1. Nb6RuSn (space group Pm-3): r2SCAN resistivity at 300 K 68.8 μΩ cm
2. K3CuC4N4 (space group R3c): PBEsol lowest optical phonon at the zone centre (negative if imaginary) 49.10 cm⁻¹, mean electronic relative permittivity 2.594, long-wavelength refractive index (mean over directions) 1.611, birefringence (extraordinary less ordinary index) -0.006 [lab value: refractive index 1.5215 (at 589 nm, 298 K)]
3. Y2Se3 (space group C2/m), +3% biaxial strain in the (001) plane: HSE06 lattice constant a 7.308 Å, lattice constant b 12.64 Å, lattice constant c 6.932 Å, density 4.593 g/cm³, mean distance to the nearest neighbour 2.852 Å, shortest distance from Y to its first shell of neighbours 2.847 Å [lab value: unstrained Y2Se3 (Fddd): density 5.13 g/cm³]
4. FeSi-type BeAu: r2SCAN calculated band gap 0.00 eV [lab value: band gap 0 eV (a metal, no gap)]
5. PtCoO2 (space group R-3m), +3% biaxial strain in the (10-10) plane: r2SCAN+SOC mean Fermi velocity 5.494 10⁵ m/s, energy relative to the unstrained cell 30.80 meV/atom, mean in-plane stress, positive in tension 15.32 GPa
6. Cr3Si (space group Pm-3n): PBEsol+DMFT largest lasting moment of a d shell in the paramagnet 0.158 μB, largest instantaneous moment of a d shell 1.919 μB, mass enhancement of the quasiparticles 1.242
7. tetragonal indium monoantimonide (space group I4_1/amd): vdW-DF-cx density of states within about 0.2 eV of the Fermi level 0.522 states/eV per atom
8. GaAl3As3Sb (space group R3m): PET-OMAD-S (machine-learned potential) elastic constant C44 30.27 GPa, Poisson's ratio (Hill average) 0.266, Vickers hardness (empirical estimate) 5.150 GPa, longitudinal speed of sound in a polycrystal 5.019 km/s, transverse speed of sound in a polycrystal 2.836 km/s, elastic Debye temperature 324.1 K
9. tetragonal Sn7Pd5 (space group I4mm): r2SCAN+rVV10 density of states within about 0.4 eV of the Fermi level 0.349 states/eV per atom
10. orthorhombic scandium monogermanide (space group Cmcm), shear strain of +1.5% between the [001] and [100] directions: WC density of states within about 0.2 eV of the Fermi level 0.518 states/eV per atom, mean Fermi velocity 4.364 10⁵ m/s
11. cubic Ag7Si (space group Fm-3m): WC calculated band gap 0.00 eV
12. La3YLu2Se3S3 (space group Cm): r2SCAN+SOC formation energy -2.21 eV/atom
13. In2SbGaAlAs5 (space group Cm), +3% uniaxial strain along [001]: HSE06 calculated smallest direct gap 1.101 eV
14. ZrSn2S5Se (space group P3m1), -0.8% biaxial strain in the (0001) plane: r2SCAN+D3(BJ) strain normal to the (0001) plane 0.499 %
15. rock-salt zinc monosulfide (space group Fm-3m): HISS calculated smallest direct gap 3.990 eV [lab value: ZnS (zinc blende, F-43m): band gap 3.68 eV (direct, bulk)]
16. dolomite-type BaB2TiO6 (space group R-3): WC (remark: doubtful: it includes the strain energy of another functional's geometry) formation energy -2.86 eV/atom